* monoclinic C22H18B2 [P2_1/c], 2 GPa: TASK computed minimum direct energy gap 2.695 eV
* wurtzite cadmium telluride, +1.2% shear deformation between [11-20] and [1-100]: DSH computed minimum direct energy gap 1.672 eV [measured: CdTe (P63mc): band gap = 1.47 eV (film, UV-Vis absorption)]
* rhombohedral Ga2ScYN4 [R3m], keeping the YScIn2N4 lattice: PBEsol (remark: doubtful: a control may not isolate what it is meant to, or may not be quite as described) computed minimum direct energy gap 0.896 eV
* monoclinic SrSbO3 [C2/m]: LDA computed minimum direct energy gap 1.875 eV
* orthorhombic Al4PbBaSe4Te4 [C222], keeping the BaCaAl4Se4Te4 lattice: GW (G0W0@HSE06) computed minimum direct energy gap 3.007 eV, median optical transition energy E_med 5.670 eV
* rhombohedral Zn2CdMgS4 [R3m]: HSE06 computed minimum direct energy gap 2.793 eV, mh* (harmonic average over directions) 0.587 m0
* rhombohedral GaInMgSiO6 [R3]: PBEsol computed minimum direct energy gap 3.032 eV
* triclinic C22H32O4 [P-1]: DD-PBE0 computed minimum direct energy gap 5.898 eV